- LaLuO₃ (lanthanum lutetium oxide) (R-3c), P = 8 GPa: DFT-PBEsol a-axis lattice constant 5.872 angstrom, c-axis length 13.86 angstrom, mass per unit volume 8.713 g cm⁻³, nearest-neighbor distance averaged over all atoms 2.178 angstrom, minimum distance from La to its nearest neighbors 2.287 angstrom, largest La–ligand distance in the first coordination shell 2.287 angstrom
- PbSnO₂ (lead tin oxide) (P4mm): DFT (LDA) V/N 17.5 Å^3/atom
- SrCaCr2O5 (Pmmm): PET-OMat-S (machine-learned potential) (remark: not the ground state) frequency of the lowest Γ-point optical mode (negative values denote imaginary frequencies) -121.5 cm⁻¹
- YMn₆Ga₆ intermetallic (Immm): DFT-PBE maximum site-projected spin moment 2.120 μB
- SnZnO₂ (tin zinc oxide) (P4mm): PBE+D3(BJ) V/N 16.8 Å^3/atom
- C1 O4 Si1 (P2₁): rSCAN electron effective mass m* 0.55 m_e
- TiNiGe2 (Pmn21), -1.5% biaxial strain in the (001) plane: DFT-r2SCAN density of states within about 0.2 eV of the Fermi energy 0.443 states/eV per atom, strain-induced change in total energy 5.461 meV atom⁻¹, mean biaxial stress (tension positive) -3.657 GPa
- brucite-type H₂FeO₂: rev-vdW-DF2 frequency of the lowest Γ-point optical mode (negative values denote imaginary frequencies) 256.7 cm⁻¹
- fcc Ag: EAM (force field) K0 104 GPa; vs experimental value: bulk modulus = 101 GPa
- Ni20Ga3B6 (Fm-3m): DFT-PBE net spin moment 0.00 μB per atom
- Al1 C2 Si1 Zr4 (Pm), P = 20 GPa: PET-OMAD-S (machine-learned potential) V/N 14.2 Å^3/atom
- ordered Hf₀.₂₅Ti₀.₇₅O₂ (Immm), ε_biax = +0.75% in the (001) plane: GFN1-xTB (tight binding) computed band-gap energy 1.49 eV
- NbW₂Mo₂ intermetallic (Fmmm), ε_biax = +1% in the (100) plane: DFT-PBEsol a-axis lattice constant 3.138 angstrom, length of lattice vector b 4.520 angstrom, c-axis length 22.66 angstrom, mass per unit volume 13.48 g cm⁻³, nearest-neighbor distance averaged over all atoms 2.723 angstrom, minimum distance from Nb to its nearest neighbors 2.751 angstrom
- Al2 B2 Ga1 N5 (R3m), ordered R3m structure with 0% unlike-atom pairs: DFT (LDA) (remark: doubtful: it includes the strain energy of another functional's geometry) energy difference ΔE with respect to the R3m arrangement having 25% dissimilar-atom pairs -10.02 meV atom⁻¹
- Pt2ZnSn (F-43m), at 4 GPa: DFT-PBEsol density of states within about 0.2 eV of the Fermi energy 0.482 states/eV per atom, mean magnitude of the group velocity on the Fermi surface 7.024 10⁵ m/s
- CuAu-I ordered In₀.₅Ga₀.₅As: PET-MAD-S 1.6 (machine-learned potential) V/N 25.6 Å^3/atom